Simulation summary

* anglesite (PbSO4) (space group Pnma): revTPSS atomic volume 13.4 Å3/atom
* sursassite (Mn2Al3Si3O11(OH)3): optB86b-vdW atomic volume 9.2 Å3/atom; vs lab value: volume = 9.33 Å³/atom (diffraction)
* Pb (space group Fm-3m): r²SCAN+D4 atomic volume 30.7 Å3/atom; vs lab value: volume = 30.32 Å³/atom (diffraction)
* Mg7Si4O14(OH)2 (space group C2): r²SCAN+D3 atomic volume 9.2 Å3/atom; vs lab value: Mg7Si4O14(OH)2 (Pmma): volume = 9.28 Å³/atom (diffraction)
* Pb3Bi2S6 (space group Cmcm): AM05 atomic volume 25.6 Å3/atom; vs lab value: volume = 25.89 Å³/atom (diffraction)
* intermetallic ThRh3 (space group Pm-3m): r²SCAN0 atomic volume 16.9 Å3/atom; vs lab value: volume = 17.82 Å³/atom (diffraction)
* alpha-Ti3SiC2: GGA-PBE atomic volume 12.1 Å3/atom; vs lab value: volume = 11.89 Å³/atom (diffraction)
* niobium germanide (Nb5Ge3) (space group I4/mcm): revPBE atomic volume 17.1 Å3/atom
* barium gold germanide (Ba4Au3Ge20) (space group Pm-3n): r²SCAN atomic volume 23.6 Å3/atom; vs lab value: volume = 23.32 Å³/atom (diffraction)
* intermetallic SmPd2Al3 (space group P6/mmm): LDA atomic volume 17.0 Å3/atom; vs lab value: volume = 17.76 Å³/atom (diffraction)
* Zr2InC MAX phase (space group P63/mmc): vdW-DF3-opt2 atomic volume 18.2 Å3/atom
* CrOCl (space group Pmmn): r²SCAN0 atomic volume 16.4 Å3/atom
* C16 Zr2Ni: PBE+D3 atomic volume 17.7 Å3/atom; vs lab value: volume = 18.47 Å³/atom (diffraction)
* tetragonal LaOCl (space group P4/nmm): SCAN atomic volume 19.4 Å3/atom; vs lab value: volume = 19.46 Å³/atom (diffraction)
* α-As2Te3 (space group C2/m): vdW-DF2 atomic volume 34.8 Å3/atom; vs lab value: volume = 28.45 Å³/atom (diffraction)
* FeCr2O4 (space group Fd-3m): PBE0 atomic volume 10.5 Å3/atom; vs lab value: volume = 10.50 Å³/atom (diffraction)
* α-SnO: BLYP (remark: it relaxed far from the starting structure) atomic volume 46.8 Å3/atom; vs lab value: volume = 17.46 Å³/atom (diffraction)
* Ir: GGA-PBEsol atomic volume 14.1 Å3/atom; vs lab value: volume = 14.15 Å³/atom (diffraction)
* Zn3P2S8 (space group P-4n2): r²SCAN atomic volume 21.5 Å3/atom; vs lab value: volume = 21.31 Å³/atom (diffraction)
* cerium ruthenium phosphide (CeRu4P12) (space group Im-3): PBE0 atomic volume 15.2 Å3/atom
* niobium bromide (NbBr5) (space group P-1): rVV10 atomic volume 30.9 Å3/atom; vs lab value: volume = 30.28 Å³/atom (215 K, diffraction)
* C15 ZrZn2 (space group Fd-3m): vdW-DF2 atomic volume 18.1 Å3/atom; vs lab value: volume = 16.86 Å³/atom (diffraction)
* vacancy-ordered double perovskite Rb2SnBr6 (space group Fm-3m): GGA-PBEsol atomic volume 33.5 Å3/atom
* bcc Fe (space group Im-3m): rev-vdW-DF2 atomic volume 11.1 Å3/atom; vs lab value: volume = 11.64 Å³/atom (10 K, diffraction)
* AgBiP2Se6 (space group R-3): HSEsol atomic volume 25.8 Å3/atom; vs lab value: volume = 25.30 Å³/atom (293 K, diffraction)
* B2 TiOs: PET-OMat (a learned potential that was trained on PBE), at its own relaxed structure and not DFT's atomic volume 14.8 Å3/atom; vs lab value: volume = 14.47 Å³/atom (diffraction)
* ThSi2-type USi2: PBE+D3 atomic volume 17.4 Å3/atom; vs lab value: volume = 18.14 Å³/atom (diffraction)
* CeMoO4Cl (space group Pc): r²SCAN+D4 atomic volume 15.6 Å3/atom; vs lab value: volume = 15.71 Å³/atom (297 K, diffraction)
* fluorite CdF2: PBE+D3 atomic volume 13.4 Å3/atom; vs lab value: volume = 13.03 Å³/atom (diffraction)
* pyrite-type OsS2 (space group Pa-3): r²SCANh atomic volume 14.8 Å3/atom; vs lab value: volume = 14.79 Å³/atom (diffraction)
* Bi2Ge3O9 (space group P63/m): optB86b-vdW atomic volume 15.0 Å3/atom; vs lab value: volume = 14.86 Å³/atom (diffraction)
* rocksalt LaSb (space group Fm-3m): GGA-PBE atomic volume 35.1 Å3/atom; vs lab value: volume = 34.17 Å³/atom (diffraction)